Calculated properties

| Compound | Symmetry | Case | Method | Remark | Result | experiment |
|---|---|---|---|---|---|---|
| CuZrSc4 | #123 | - | r2SCAN+rVV10 | - | density of states within about 0.4 eV of the Fermi energy 1.219 states/eV per atom | - |
| Co2Fe5Mn | #35 | - | MACE-MPA-0 (machine-learned potential) | - | lowest zone-center optical phonon frequency (negative if imaginary) 28.94 cm^-1 | - |
| TiCsSeS2 (110) | #2 | 13.7 Å film | hybrid DFT (HSE06) | - | calculated Eg (direct) 1.156 eV | - |
| LaRb3Cl6 | #148 | Se on the Cl site (SeCl), 1 in 18 | DFT (PBEsol) | - | calculated largest energy gap near the Fermi level 2.607 eV; calculated E_LUMO − E_HOMO 0.549 eV | - |
| SnAg3 | #139 | - | DFT (PBEsol) | - | ΔEf -0.03 eV atom⁻¹ | SnAg3 (Pmmn): formation enthalpy = -18.76 kJ/mol (298.15 K, solid-state EMF at 327-427 K) |
| Ti5Ge | Cmmm | (100) surface, 7.8 Å film | DFT (r2SCAN) | - | ⟨dNN⟩ 2.694 Å; slab thickness between the outermost nuclei 5.855 Å; minimum interatomic distance 2.666 Å | - |
| Bi2ZrHf3P2 | #156 | Sb on the Bi site (SbBi) (next to 6 Hf), 12.5% Sb | DFT (r2SCAN) | - | unit-cell edge length a 3.840 Å; cell length c 13.37 Å; avg. dopant–NN distance (6 neighbors) 2.956 Å; change in cell volume per atom -0.423 % | - |
| ZrHfS4 | - | neutral Zr vacancy defect (VZr) in a sheet, 24-atom cell | DFT (r2SCAN) | - | distance between the outermost atomic planes 3.781 Å; mean radial displacement of the defect's first coordination shell (positive outward) -0.295 Å; largest host-atom relaxation distance 0.763 Å | - |
| PdPt2RhSc4 | #166 | neutral Pt-on-Pd antisite defect (PtPd), 32-atom cell, from the pure elements | r2SCAN+SOC | - | energy of formation -0.56 eV | - |
| Zn6AgAu8 (10-11) | #148 | 11.9 Å film | HSE12s | doubtful: it includes the strain energy of another functional's geometry | surface energy per unit area 0.56 J m⁻² | - |
| Ag2TiHf | #99 | Nb on the Hf site (NbHf), 1 in 8 | r2SCAN+D3(BJ)-ATM+SOC | - | density of states within about 0.4 eV of the Fermi energy 0.547 states/eV per atom | - |
| ZrSn2Se6 | P-31m | sheet, 1 layer | rVV10 | - | cleavage energy Ecl 0.36 J m⁻² | - |